rhombohedral ScCr3S6 in R3 was studied in DFT (r2SCAN), where its maximum magnetic moment on an individual atom equals 2.81 Bohr magnetons, its saturation magnetization equals 0.58 T and its E(lowest non-FM order) − E(FM) equals 16 meV per magnetic atom.
NiMnF4 in P-421m was studied in hybrid DFT (HSE06), where its calculated direct band gap equals 5.07 eV and its crystal density equals 4.30 g/cm3.
Within DFT (r2SCAN), tetragonal CrNi in P4/mmm is found to have a ΔHf of 0.00 eV/atom.
rhombohedral KBrO3 (potassium bromate) in R3m was studied in r²SCAN+rVV10, where its cell volume per atom equals 16.2 Å³/atom. Experiment gives it a volume of 16.95 Å³/atom (diffraction).
Within r²SCAN+rVV10, tetragonal GdCu2Si2 in I4/mmm is found to have a cell volume per atom of 15.6 Å³/atom. As measured, GdCu2Si2 (I4/mmm) has a volume of 15.37 Å³/atom (diffraction).
monoclinic NaCrF3 in C2/c was studied in r²SCAN+U, where its ΔHf equals -2.79 eV/atom.
triclinic LuTaO4 (lutetium orthotantalate) in P-1 was studied in DFT-PBEsol, where its ΔHf equals -3.27 eV/atom.
Within DFT (r2SCAN), Au2InGa in P63/mmc is found to have an incompressibility of 83 GPa.
Within r²SCAN+rVV10, monoclinic CeCI in C2/m is found to have a magnetic moment per atom of 0.00 Bohr magnetons per atom.
cubic CoNi3N in Pm-3m (compare: elements) was studied in DFT (LDA), where its calculated Eg (LDA) equals 0.00 eV.
Within PBEsol+DMFT at 600 K, orthorhombic Cs2CrS2 in Ibam (double counting: following, kelvin: 600) is found to have a proportion of states on the magnetic ions at that gap's poorer edge of 0.0 %.
Within DD-r²SCANH with spin-orbit coupling, monoclinic LuAgMg3S5 in Cm is found to have a calculated bandgap energy of 3.41 eV.
zinc-blende CoO in F-43m was studied in PBE+U, where its maximum magnetic moment on an individual atom equals 2.40 Bohr magnetons, its saturation magnetization equals 0.00 T and its E(lowest non-FM order) − E(FM) equals -103 meV per magnetic atom. In experiments on CoO (Fm-3m), the ordered moment is 3.8 μB (for Co, bulk).
Ac3NiAs6 in P21/m was studied in DFT (r2SCAN), where its cell volume per atom equals 25.4 Å³/atom.
monoclinic CsCrBr2Cl2 in C2/c was studied in DFT-PBE, where its cell volume per atom equals 41.2 Å³/atom.
orthorhombic V2CrBC2 in Cmcm was studied in DFT-PBE, where its crystal density equals 5.93 g/cm3, its ΔE vs. competing phases equals 8 meV atom⁻¹, its cohesive energy equals 6.66 eV/atom and its DOS at the Fermi level equals 0.48 per eV per atom.
Within DFT (r2SCAN), orthorhombic LaNi2Al5 in Immm is found to have a modulus of rigidity of 66.8 GPa and an E of 164 GPa.
cubic FeRh4Al3 in Im-3m was studied in DFT (r2SCAN), where its ΔHf equals -0.95 eV/atom.
Fe(OH)2F in Cc was studied in a study of an altermagnet's splitting in HSE06 (with r²SCAN's k-mesh correction), where its mean AM spin splitting at the HSE06 level equals 0.049 eV.
Within DFT (r2SCAN), monoclinic ScZr3S6 in C2/m is found to have a magnetic moment per atom of 0.00 Bohr magnetons per atom.
NiMn2Cl6 in Pnnm was studied in r²SCAN+U+rVV10, where its maximum magnetic moment on an individual atom equals 4.46 Bohr magnetons, its saturation magnetization equals 0.00 T and its E(lowest non-FM order) − E(FM) equals -42 meV per magnetic atom.
orthorhombic LuScPt2In in Imm2 was studied in DFT (r2SCAN), where its cell volume per atom equals 20.1 Å³/atom.
trigonal Rb3YV2O8 in P-3m1 was studied in DFT (r2SCAN), where its cell volume per atom equals 17.5 Å³/atom.
rhombohedral Ca2AsI in R-3m (without spin polarization) was studied in DFT (r2SCAN), where its calculated bandgap energy equals 1.88 eV.